Formula & Symmetry & System & Method & Remark & Result & experiment \\
\hline
BaPbAl4O2(BO3)4 & R-3, rhombohedral & - & r²SCAN & - & magnetic moment per atom 0.00 μB/atom & - \\
CuMg23Cd7GaO32 & P1, triclinic & - & r2SCANh & - & ΔH_f -2.40 eV per atom & - \\
AgZn2(AsO4)2 & P-1, triclinic & - & r²SCAN & - & shear modulus μ 36 GPa; E 93 GPa & - \\
NaInSe2 & I41/amd & - & r2SCAN+rVV10 & - & V/N 23.7 Å³ per atom & NaInSe2 (R-3m): volume = 23.79 Å³/atom (diffraction) \\
KNaNi2Rh2AlSi3 & P4mm, tetragonal & - & r2SCAN+rVV10 & - & calculated band gap 0.00 eV & - \\
Ni26Bi15S16 & Pm & - & r2SCAN+rVV10 & the magnetic order is undecided & maximum on-site magnetic moment 0.64 Bohr magnetons; J_s 0.01 T; magnitude of the spin polarisation P at the Fermi energy 1 %; energy of the lowest non-ferromagnetic order relative to the ferromagnetic state 2 meV per magnetic atom & - \\
Eu3(BO3)2 & C2/c, monoclinic & neutral B monovacancy (V_B), B-rich growth conditions & r²SCAN & - & E_f 0.76 eV & - \\
Ba2ZnNiO5 & Amm2, orthorhombic & - & r²SCAN & - & incompressibility 85 GPa & - \\
Mg3CdS4 & Pmn2_1, orthorhombic & - & HSE06 & - & calculated band gap 3.85 eV & - \\
ZnIn3V4O16 & P2/m & - & r2SCAN+U & - & shear modulus μ 37 GPa; E 97 GPa & - \\
Ba3MgAs2F2 & P-1, triclinic & - & r²SCAN & - & V/N 26.6 Å³ per atom & - \\
CsCo6Ge8 & P6/mmm & - & r²SCAN & - & ΔH_f -0.04 eV per atom & - \\
BeThSiO5 & P21/c & - & r²SCAN & - & V/N 11.7 Å³ per atom & - \\
TaPt10Cu4 & I4/m, tetragonal & - & r²SCAN & - & ΔH_f -0.31 eV per atom & - \\
Be6BN4(01-12) & R3m, rhombohedral & - & r²SCAN & may be polar & surface energy 1.55 J/m2 & - \\
TeO3 & Pnma, orthorhombic & - & HSE06 & - & calculated direct gap E_g^dir 3.04 eV; calculated E_g (with SOC) 3.01 eV & TeO3 (R-3c): band gap = 3.1 eV (reanalysis of a published diffuse reflectance spectrum) \\
Nd2Rh2Al & C2/c & (100) surface & r²SCAN & - & E_ad of N using r²SCAN -1.43 eV & - \\
Sr23SnW7MoO48 & P-1, triclinic & - & r2SCANh & - & ρ 6.08 g cm⁻³; ΔE vs. competing phases 33 meV atom⁻¹ & - \\
Sn(TeO3)2 & Pa-3 & - & r²SCAN & - & V/N 17.1 Å³ per atom & - \\
AgAsS2 & P-1, triclinic & - & PBEsol & - & V/N 21.6 Å³ per atom & AgAsS2 (R-3): volume = 21.44 Å³/atom (diffraction) \\
ilmenite-type ZnSnO3 & R-3, rhombohedral & - & HSE06 & - & ΔH_f -1.57 eV per atom & - \\
CoSeS & P213 & - & r²SCAN & - & V/N 15.5 Å³ per atom & - \\
Na5TlCo2Hf2V6O24 & C2, monoclinic & - & r²SCAN & - & OH* binding free energy ΔG_OH -1.30 eV; overpotential for the oxygen evolution reaction (OER) 1.53 V; Gibbs free energy change for converting adsorbed OH to adsorbed O 1.02 eV; abs(ΔG_O* − ΔG_OH* − 1.6 eV) 0.58 eV & - \\
CsBaSrLaMg8Al8N16 & I-4 & - & HSE06 & - & calculated band gap 3.41 eV & - \\